| Compound | Space group | System | Method | Remark | Result | experiment |
|---|---|---|---|---|---|---|
| Cs4Mn3NiF12 | R-3m | - | PBE+U | - | lattice constant a 6.342 Å; lattice constant c 30.74 Å | - |
| chalcopyrite CuTlSe₂ | - | biaxially strained by -0.75% in the (110) plane | GGA-PBEsol | - | lattice constant a 5.845 Å; lattice constant c 11.70 Å; density 7.080 g/cm³; mean distance to the nearest neighbour 2.460 Å; shortest distance from Tl to its first shell of neighbours 2.702 Å; longest distance from Tl to its first shell of neighbours 2.707 Å | unstrained CuTlSe2 (chalcopyrite, I-42d): density = 7.11 g/cm³ (low-temperature form); unstrained CuTlSe2 (chalcopyrite, L.T., I-42d): a = 5.844, c = 11.65 Å (298 K) |
| ordered CdTe₀.₅Se₀.₅ | P-4m2 | - | GGA-PBE | - | lattice constant a 4.524 Å; lattice constant c 6.377 Å; density 5.489 g/cm³; mean distance to the nearest neighbour 2.738 Å; shortest distance from Te to its first shell of neighbours 2.829 Å; longest distance from Te to its first shell of neighbours 2.829 Å | - |
| BaPbTi₂O₆ | Amm2 | biaxially strained by -1.5% in the (001) plane | GGA-PBEsol | - | lattice constant a 7.732 Å; lattice constant b 5.550 Å; lattice constant c 5.750 Å; density 7.217 g/cm³; mean distance to the nearest neighbour 2.024 Å; shortest distance from Ti to its first shell of neighbours 1.854 Å | - |
| ScBiAl₂O₆ | R3 | -1.6% uniaxial strain parallel to [1-100] | GGA-PBE | - | lattice constant a 5.218 Å; lattice constant c 13.41 Å; density 6.292 g/cm³; mean distance to the nearest neighbour 1.963 Å; shortest distance from O to its first shell of neighbours 1.869 Å; longest distance from O to its first shell of neighbours 2.350 Å | - |
| Ba₂CaHf₃O₉ | Amm2 | -2.4% uniaxial strain parallel to [100] | GGA-PBE | - | lattice constant a 4.063 Å; lattice constant b 5.927 Å; lattice constant c 17.87 Å; density 7.674 g/cm³; mean distance to the nearest neighbour 2.183 Å; shortest distance from Ba to its first shell of neighbours 2.847 Å | - |
| Ba₂Zr₂Se₃Te₃ | Amm2 | - | GGA-PBEsol | - | lattice constant a 6.394 Å; lattice constant b 7.189 Å; lattice constant c 13.04 Å; density 5.965 g/cm³; mean distance to the nearest neighbour 2.909 Å | - |
| Cd2Al3GaS8 | C2 | - | r²SCAN | - | lattice constant a 7.917 Å; lattice constant b 10.15 Å; lattice constant c 7.916 Å; density 3.301 g/cm³; mean distance to the nearest neighbour 2.299 Å; β of the conventional cell 90.00 ° | - |
| NaSi₂N₃ | Cmc2₁ | -0.8% uniaxial strain parallel to [010] | GGA-PBEsol | - | lattice constant a 9.514 Å; lattice constant b 5.459 Å; lattice constant c 4.890 Å; density 3.170 g/cm³; mean distance to the nearest neighbour 1.828 Å; shortest distance from Si to its first shell of neighbours 1.683 Å | NaSi2N3 (Cmc21): a = 9.468, b = 5.502, c = 4.878 Å (293 K, diffraction, on the paper's own axes) |
| oP10-iron tetraboride | - | biaxially strained by +3% in the (010) plane | GGA-PBEsol | - | lattice constant a 4.603 Å; lattice constant b 5.211 Å; lattice constant c 3.082 Å; density 4.452 g/cm³; mean distance to the nearest neighbour 1.762 Å; shortest distance from B to its first shell of neighbours 1.700 Å | FeB4 (orthorhombic Pnnm): a = 4.579, b = 5.298, c = 2.999 Å (single crystal X-ray diffraction, on the paper's own axes) |
| sodium thiophosphate | P-42₁c | at a pressure of 3 GPa | LDA | - | lattice constant a 6.592 Å; lattice constant c 6.686 Å; density 2.608 g/cm³; mean distance to the nearest neighbour 2.295 Å; shortest distance from Na to its first shell of neighbours 2.688 Å; longest distance from Na to its first shell of neighbours 2.904 Å | Na3PS4 (cubic, I-43m) at ambient pressure: density = 2.2 g/cm³ (approximate value); Na3PS4 (tetragonal, P-421c) at ambient pressure: a = 6.952, c = 7.076 Å |
| Hg5S3SeTe | R3m | -1.5% biaxial strain in the (0001) plane | GGA-PBEsol | - | lattice constant a 4.218 Å; lattice constant c 53.45 Å; density 7.900 g/cm³; mean distance to the nearest neighbour 2.579 Å; shortest distance from Hg to its first shell of neighbours 2.525 Å; longest distance from Hg to its first shell of neighbours 2.808 Å | - |
| 2H-molybdenum ditelluride | - | +1.2% uniaxial strain parallel to [1-100] | rVV10 | - | lattice constant a 3.628 Å; lattice constant c 14.19 Å; density 7.264 g/cm³; mean distance to the nearest neighbour 2.765 Å; shortest distance from Mo to its first shell of neighbours 2.765 Å; longest distance from Mo to its first shell of neighbours 2.775 Å | unstrained MoTe2 (2H, P63/mmc): a = 3.518, c = 13.974 Å (literature diffraction data); unstrained MoTe2 (hexagonal, P63/mmc): density = 7.7 g/cm³ (298 K) |
| TaNbCN | Cm | - | GGA-PBE | - | lattice constant a 7.743 Å; lattice constant b 3.006 Å; lattice constant c 5.204 Å; density 11.08 g/cm³; mean distance to the nearest neighbour 2.232 Å; β of the conventional cell 132.1 ° | - |
| Al₇N₂P₃As₂ | Cm | - | GGA-PBEsol | - | lattice constant a 12.16 Å; lattice constant b 3.690 Å; lattice constant c 10.92 Å; density 3.123 g/cm³; mean distance to the nearest neighbour 2.172 Å; β of the conventional cell 94.06 ° | - |
| Na8Ti3SnO12 | C2 | at 4 GPa | GGA-PBEsol | - | lattice constant a 5.312 Å; lattice constant b 9.206 Å; lattice constant c 10.77 Å; density 4.084 g/cm³; mean distance to the nearest neighbour 2.068 Å; shortest distance from Na to its first shell of neighbours 2.199 Å | - |
| MnCoNi₆ | C2/m | - | GGA-PBE | - | lattice constant a 7.923 Å; lattice constant b 3.551 Å; lattice constant c 7.096 Å; density 8.668 g/cm³; mean distance to the nearest neighbour 2.485 Å; β of the conventional cell 116.6 ° | - |
| Ho₂Co₇B₃ | P6/mmm | - | GGA-PBE | - | lattice constant a 5.004 Å; lattice constant c 12.74 Å | a = 5.022 Å (298 K) |
| NaLaZr₂O₆ | I-42m | biaxially strained by +3% in the (001) plane | GGA-PBE | - | lattice constant a 5.907 Å; lattice constant c 8.252 Å; density 5.079 g/cm³; mean distance to the nearest neighbour 2.207 Å; shortest distance from Na to its first shell of neighbours 2.712 Å; longest distance from Na to its first shell of neighbours 2.953 Å | - |
| gadolinium cuprate | P2₁/c | - | PBE+U | - | lattice constant a 6.630 Å; lattice constant b 5.554 Å; lattice constant c 5.551 Å; β of the conventional cell 114.1 ° | - |
| CoNiTe2 | P-3m1 | at 20 GPa | GGA-PBE | doubtful | lattice constant a 3.805 Å | - |
| RbAgO | I4/mmm | - | r²SCAN | - | lattice constant a 10.05 Å; lattice constant c 5.802 Å; density 4.748 g/cm³; mean distance to the nearest neighbour 2.310 Å; shortest distance from O to its first shell of neighbours 2.052 Å; longest distance from O to its first shell of neighbours 2.052 Å | a = 10.025, c = 5.67 Å (diffraction) |
| In₅P₂As₂Sb | Imm2 | biaxially strained by +1.5% in the (001) plane | GGA-PBE | - | lattice constant a 4.438 Å; lattice constant b 22.25 Å; lattice constant c 6.065 Å; density 5.033 g/cm³; mean distance to the nearest neighbour 2.648 Å; shortest distance from P to its first shell of neighbours 2.594 Å | - |
| ordered GaSb₀.₇₅As₀.₂₅ | P-43m | - | GGA-PBE | - | lattice constant a 6.102 Å; density 5.255 g/cm³; mean distance to the nearest neighbour 2.597 Å | - |